LiNiZn2 (space group Fm-3m) | WC | density of states within about 0.4 eV of the Fermi energy 0.373 states/eV per atom
NbGeCSi (space group P3m1, trigonal) | PET-OMAD-S (machine-learned potential) | formation energy from the elements 0.1 eV/atom
WMoSe4 (space group P-6m2), Cr substituting for W, 1 in 4 | rev-vdW-DF2 (remark: doubtful) | a 3.293 Å | unit cell dimension c 13.02 Å | average distance from the dopant site to its 6 nearest neighbors 2.469 Å | volumetric strain based on volume per atom -0.929 %
BaGe3 (space group P63/mmc), (10-11) surface, 11.5 Å film | PBE (remark: doubtful: it includes the strain energy of another functional's geometry) | specific surface energy 0.4 J/m2
1T-stannic selenide, sheet, 2-layer-thick film | PBE+D3(BJ) | mean nearest-neighbor separation 2.730 Å | thickness between the outermost atoms 9.197 Å | mean interlayer spacing ⟨d⟩ 6.001 Å
CoCuGe2 (space group Pmn21), (100) surface, 3.5 Å film | PBE | vacuum work function 4.7 eV
Fe6Ga2C (space group P4/mmm, tetragonal), Zn-for-Ga substitution (Zn_Ga), x_Zn = 25% | LAK | density of states within about 0.4 eV of the Fermi energy 0.586 states/eV per atom | near-E_F spin polarization -40.39 % | total magnetization of the cell 28.87 μB | max. atomic spin moment m_s 2.775 μB
(0001)-oriented hcp elemental cadmium surface, film thickness 7.9 Å | PBEsol (remark: doubtful) | density of states within about 0.2 eV of the Fermi energy 0.200 states/eV per atom
Pd2Ni3 (space group C2/m), (100) surface, 3.7 Å film | PBE | density of states within about 0.2 eV of the Fermi energy 1.729 states/eV per atom | near-E_F spin polarization -77.87 % | max. atomic spin moment m_s 0.875 μB
spinel CdCr2Se4 (space group Fd-3m), neutral Cr vacancy, 28-atom cell | LDA | total magnetization of the cell 18 μB | max. atomic spin moment m_s 3.274 μB
(100)-oriented molybdenum digermanide surface (space group Pnma, orthorhombic), film thickness 6.3 Å | PBEsol | vacuum work function 4.8 eV
(11-20)-oriented CaCd2P2 surface (space group P-3m1, trigonal), film thickness 4.3 Å | PBE0@PBE | IP 5.4 eV
MnB2 (space group P6/mmm), neutral Mn vacancy, 24-atom cell | PBEsol | average nearest-neighbor outward relaxation at the defect site -0.037 Å | maximum atomic displacement in the host lattice 0.045 Å
CoF2 (space group P42/mnm), neutral Li interstitial, under -1.6% of biaxial strain in the (001) plane, 24-atom cell | r2SCAN | total magnetization of the cell 23 μB | max. atomic spin moment m_s 2.534 μB
BiSI (space group Pnma), (010) surface, 4.2 Å film | PBE | electron affinity 4.4 eV [measured: BiSI (Pnma): electron affinity = 4.3 eV (film, nanostructure, UPS ionisation energy minus optical gap)]
lanthanum nickel borocarbide (space group I4/mmm, tetragonal) | r²SCAN+rVV10 | density of states within about 0.2 eV of the Fermi energy 0.362 states/eV per atom
(0001)-oriented C40 tungsten silicide surface, film thickness 8.8 Å | MS2 | vacuum work function 4.3 eV [measured: WSi2 (I4/mmm): work function = 4.7 eV (approximate mid-value of reported values)]
Ti4CN3 (space group P-3m1, trigonal), neutral N vacancy defect (Vac_N) (site 2 of 2), relative to the pure elements, supercell of 32 atoms | RPBE (remark: doubtful: it includes the strain energy of another functional's geometry) | formation energy E_f 2.7 eV
Co2NiSi6 (space group P-3m1), (11-20) surface, 3.8 Å film | SevenNet-0 (machine-learned potential) | specific surface energy 1.1 J/m2
SnSi3O8 (space group Pmmm) | rigid-ion Morse (force field) | cell volume per atom 9 A^3/atom
1T-titanium(IV) selenide, neutral Se vacancy defect (Vac_Se), supercell size: 27 atoms, chemical potential limit: Ti-rich | PET-OMat-S (machine-learned potential) (remark: doubtful: it includes the strain energy of another functional's geometry) | formation energy E_f 0.1 eV
Bi2Sb6SeS5Te6 (space group Pm) | PBE+D3(BJ) | cell volume per atom 28 A^3/atom
(101)-oriented tetragonal zirconium(IV) oxide surface, film thickness 8.8 Å | PBE | IP 6.8 eV
(010)-oriented CoAuSi2 surface (space group Pmn21, orthorhombic), film thickness 11.0 Å | PBE | vacuum work function 4.8 eV